First-principles data

## 4H-GaSe
RS-DDH results
calculated VBM–CBM gap: 1.90 eV
lab value: GaSe (P63mc): band gap 3.5 eV (film, 1 layer, 77 K, scanning tunnelling spectroscopy)

## tetragonal GaBaN (space group P4/nmm)
vdW-DF3-opt2 results
calculated VBM–CBM gap: 0.00 eV

## rhombohedral SbP3 (space group R32), lattice parameters set to AsP3 values
HSE06 hybrid DFT results
calculated VBM–CBM gap: 0.00 eV

## tetragonal GaNi2Pd (space group P4/mmm)
HSEsol results
calculated VBM–CBM gap: 0.00 eV

## hexagonal ZnTe (space group P63mc)
DD-RSH-CAM results
calculated VBM–CBM gap: 2.51 eV
lab value: ZnTe (P63mc): band gap 2.3 eV (nanostructure, micro-photoluminescence of single nanowires at room temperature)

## monoclinic NbYO4 (space group P2/c), uniaxially strained by +1.2% along [100]
HISS results
calculated VBM–CBM gap: 5.88 eV
lab value: unstrained NbYO4 (C2/c): optical gap 4.4 eV (luminescence excitation spectrum)

## orthorhombic ScCuO2 (space group Pna21)
HSE06 hybrid DFT results
calculated VBM–CBM gap: 2.69 eV
lab value: ScCuO2 (phase not stated): optical gap 3.3 eV

## orthorhombic Ag2CaGeS4 (space group I222), uniaxially strained by +0.75% along [100]
evGW0@r²SCAN results
calculated VBM–CBM gap: 1.49 eV

## cubic SnPb7Te8 (space group Fm-3m)
GW (G0W0@r²SCAN) results
calculated VBM–CBM gap: 0.70 eV

## tetragonal Cu2Ti3 (space group I4/mmm), at a pressure of 8 GPa
HSE06 hybrid DFT results
calculated VBM–CBM gap: 0.00 eV

## cubic SrTiO3 (space group Pm-3m)
RS-DDH results
calculated VBM–CBM gap: 3.47 eV
lab value: band gap 3.3 eV (perovskite)

## YAP (AlYO3)
HSE06 hybrid DFT results
calculated VBM–CBM gap: 7.37 eV

## rhombohedral Zn3HgS3Te (space group R3m), uniaxially strained by +1.6% along [1-100]
N12 results
calculated VBM–CBM gap: 0.00 eV

## trigonal TaNb2HfN4 (space group P3m1)
HSE06 hybrid DFT results
calculated VBM–CBM gap: 0.00 eV

## cubic ZnPdLaCa (space group F-43m), lattice parameters set to CaLaPdAu values
revTPSS results
calculated VBM–CBM gap: 0.00 eV

## rhombohedral GaCo3Mg2 (space group R-3m), (0001)-plane biaxial strain: -1%
DFT (PBEsol) results
calculated VBM–CBM gap: 0.00 eV

## triclinic GaInAu2Te4 (space group P1)
TM results
calculated VBM–CBM gap: 0.29 eV

## AuGeAs2 (space group C2/m), +3% biaxial strain in the (100) plane, other dimensions held
HSE06 hybrid DFT results
calculated VBM–CBM gap: 0.00 eV

## tetragonal Al4Co6NbTa (space group I4/mmm)
HSE06 hybrid DFT results
calculated VBM–CBM gap: 0.00 eV

## monoclinic Hg2Cd2SeS3 (space group C2)
HSE06 hybrid DFT results
calculated VBM–CBM gap: 1.05 eV

## tetragonal Zn2WSc3 (space group P4/mmm)
DFT (PBEsol) results
calculated VBM–CBM gap: 0.00 eV

## tetragonal PbZn2BeTe4 (space group P-42m)
HSE06 hybrid DFT results
calculated VBM–CBM gap: 0.52 eV

## trigonal Ti2HfC3 (space group P3m1)
HSE06 hybrid DFT results
calculated VBM–CBM gap: 1.03 eV

## orthorhombic MnMo3 (space group Cmmm)
HSE06 hybrid DFT results
calculated VBM–CBM gap: 0.00 eV

## Cd2Hg3S3Se2 (space group Imm2)
OFR2 results
calculated VBM–CBM gap: 0.00 eV

## tetragonal AlFeLa2O6 (space group I4/m)
HISS results
remark: not the ground state
calculated VBM–CBM gap: 4.59 eV

## monoclinic SnSr2O2SeS (space group Cm), +1% biaxial (100) strain at constant perpendicular cell length
HSE06 hybrid DFT results
calculated VBM–CBM gap: 2.98 eV

## rhombohedral Be3CdSeTe3 (space group R3m), at a pressure of 2 GPa
revPBE0 results
calculated VBM–CBM gap: 3.48 eV

## tetragonal Zn5LiNi (space group P4/mmm)
HSE06 hybrid DFT results
calculated VBM–CBM gap: 0.00 eV

## rhombohedral GdNaSe2 (space group R-3m)
mBEEF results
calculated VBM–CBM gap: 2.10 eV

## W2Ru3Al3 (space group P-6m2)
PBEsol+DMFT results
calculated VBM–CBM gap: 0.00 eV

## Mg2Zn3Se2Te3 (space group R3m)
HSE06 hybrid DFT results
calculated VBM–CBM gap: 1.86 eV